Simulation summary

Calculations on PdSi3 (space group P63/mmc) with DFT (r2SCAN) yield an E_f of 0.06 eV atom⁻¹. With r2SCANh, we obtain for MnGaAlTe3Se (space group Pmn21) a volume of 30.3 Å3/atom. Calculations on Sc3BSe6 (space group C2/m) with r2SCAN+rVV10 yield a density of 4.26 g/cc and an E_coh per atom of 4.92 eV atom⁻¹. With DFT (r2SCAN), we obtain for Mg3Mn2N4 (space group C2/c) a max. atomic moment of 3.09 Bohr magnetons, a J_s of 0.00 T and an energetic preference for ferromagnetism over the lowest-lying alternative ordering of -223 meV per magnetic atom. Calculations on PtRh2Se5 (space group P-1) with r2SCAN+rVV10 yield an E_f of -0.43 eV atom⁻¹. Calculations on Ni6AlSi (space group P4/mmm) with DFT (r2SCAN) yield a net magnetization of 0.15 μB per atom. In experiments on CaF2 (cubic, Fm-3m), the formation enthalpy is -1228 kJ/mol. With DFT (r2SCAN), we obtain for CaF2 (space group C2/m) an E_f of -4.15 eV atom⁻¹. Calculations on BaSrCrRuO6 (space group F-43m) with r2SCANh yield an E_g (r2SCANh) of 1.77 eV and a r²SCANh direct–fundamental gap difference of 0.14 eV. With DFT (r2SCAN), we obtain for Ag3Ge2 (space group Imma) an E_f of 0.08 eV atom⁻¹. With DFT (r2SCAN), we obtain for Mg2MnAl3 (space group Cmcm) a max. atomic moment of 3.10 Bohr magnetons, a J_s of 0.00 T, a Fermi-level spin polarization magnitude of 0.00 % and an energetic preference for ferromagnetism over the lowest-lying alternative ordering of -82 meV per magnetic atom. Calculations on TiCr2Ir3 (space group I41/amd) with DFT (r2SCAN) yield a max. atomic moment of 2.63 Bohr magnetons, a J_s of 0.00 T, a Fermi-level spin polarization magnitude of 0.00 % and an energetic preference for ferromagnetism over the lowest-lying alternative ordering of -128 meV per magnetic atom. Calculations on SrC3 (space group P63/mmc) with r2SCAN+rVV10 yield a density of 3.64 g/cc, a decomposition energy (negative if stable) of 14 meV atom⁻¹, an E_coh per atom of 6.39 eV atom⁻¹ and a N(E_F) of 0.24 per eV per atom. Calculations on SrWBS5 (space group Cmme) with DFT (r2SCAN) yield an E_f of -0.82 eV atom⁻¹. Calculations on GeSiSe4 (space group I222) with r2SCAN+rVV10 yield an E_f of -0.37 eV atom⁻¹. When PON (alloy, I-42d) is measured, the formation enthalpy is -371.7 kJ/mol (298 K, high-temperature solution calorimetry in sodium molybdate melt). With DFT (r2SCAN), we obtain for phosphorus oxynitride (PON) (space group Pnma) an E_f of -0.96 eV atom⁻¹. Calculations on IrV2O7 (space group P21/c) with r2SCAN+rVV10 yield an E_f of -2.03 eV atom⁻¹. Calculations on La5Th8PuAm (space group P3m1) with r2SCAN+rVV10 yield a modulus of elasticity in shear of 28.7 GPa and a modulus of elasticity of 69 GPa. Calculations on cobalt pyroarsenate (Co2As2O7) (space group C2) with r2SCAN+U yield a mass loss as O2 in the first decomposition step of 2.8 %. Calculations on Ba3Bi2 (space group R-3c) with r2SCAN+rVV10 yield an E_f of -1.07 eV atom⁻¹. With DFT (r2SCAN), we obtain for ScZr3B8 (space group P6/mmm) a B_0 of 232 GPa. Experimentally, Mg2SiO4 (Fd-3m) has a volume of 9.36 Å³/atom (diffraction). With DFT (r2SCAN), we obtain for spinel magnesium orthosilicate a volume of 9.4 Å3/atom. With DFT (r2SCAN), we obtain for Ta4Ge (space group C2) a density of 14.89 g/cc, a decomposition energy (negative if stable) of 115 meV atom⁻¹, an E_coh per atom of 7.29 eV atom⁻¹ and a N(E_F) of 0.58 per eV per atom. With DFT (r2SCAN), we obtain for TiMnSi4 (space group F222) a density of 4.64 g/cc, a decomposition energy (negative if stable) of 101 meV atom⁻¹, an E_coh per atom of 4.72 eV atom⁻¹ and a N(E_F) of 0.21 per eV per atom. Calculations on Li2MoTe3 (space group P-1) with DFT (r2SCAN) yield an E_f of -0.69 eV atom⁻¹.